First-principles data

formula  symmetry  case  theory  calculated minimum vertical band gap [eV]  expt.
fluorite CdF2  #225  -  DFT (PBE)  3.441  smallest direct gap 8.7 eV
α-Si3N4  -  -  r2SCAN meta-GGA  5.330  optical gap 5.6 eV (powder, diffuse reflectance edge)
rock-salt SrS  -  -  GW (G0W0 from LDA)  4.739  smallest direct gap 4.83 eV (NaCl structure, 2 K, at X)
trigonal ordered Mg0.5Zn0.5Se  #156  uniaxial strain ε = +1.5% along [0001]  PBEsol+D3  1.772  -
tetragonal Ba3ZrHf2O9  #123  -  vdW-DF  3.612  -
tetragonal K2TaSbO6  #123  uniaxial strain ε = +2% along [110]  HSE06@PBE  2.911  -
ZrTi3O8  Cmmm  -  GW (G0W0 from PBE)  3.583  -
Mg4CdZnO6  P2/m  -  HSE06@PBE  4.465  -
tetragonal HfWO5  #107  -  DFT (PBE)  1.611  -
MgZnO2  Cm  +1.5% uniaxial strain along [100]  DFT (PBEsol)  1.793  MgZnO2 (alloy, P63mc): band gap 4.5 eV (film)
GaAlAs2  P3m1  -  AM05  0.727  -
tetragonal ordered Hf0.75Zr0.25O2  #115  under biaxial strain of +1.6% in the (100) plane  DFT (PBEsol)  4.242  -